Computed values

When MnGa2Se4 (I-4) is measured, the ordered moment is 4.8 μB (for Mn, neutron powder diffraction at 4.2 and 3 K). When defect chalcopyrite manganese selenogallate is calculated with TASK, the max. atomic spin moment ms is 4.450 μ_B.

When Au substituting for Cd in LiCd2GaS4 (I-42m) (1 in 8) is calculated with HSE06, the calculated maximum gap around the Fermi energy is 2.042 eV, the calculated highest occupied to lowest unoccupied eigenvalue gap is 0.000 eV, the net spin magnetisation per cell is 1 μ_B and the max. atomic spin moment ms is 0.258 μ_B.

We ran HSE06 on a film with its surfaces parallel to the (111) planes of BPd6Zn2 (about 9 Å thick (on the ordered crystal's own axes), with Pt for the outermost Pd) (remark: doubtful) and found that its work function φ is 5.4 eV.

When the (100) surface of KPbF2Br (Cmcm) (11.9 Å film) is calculated with HSE06, the ionisation energy is 7.0 eV.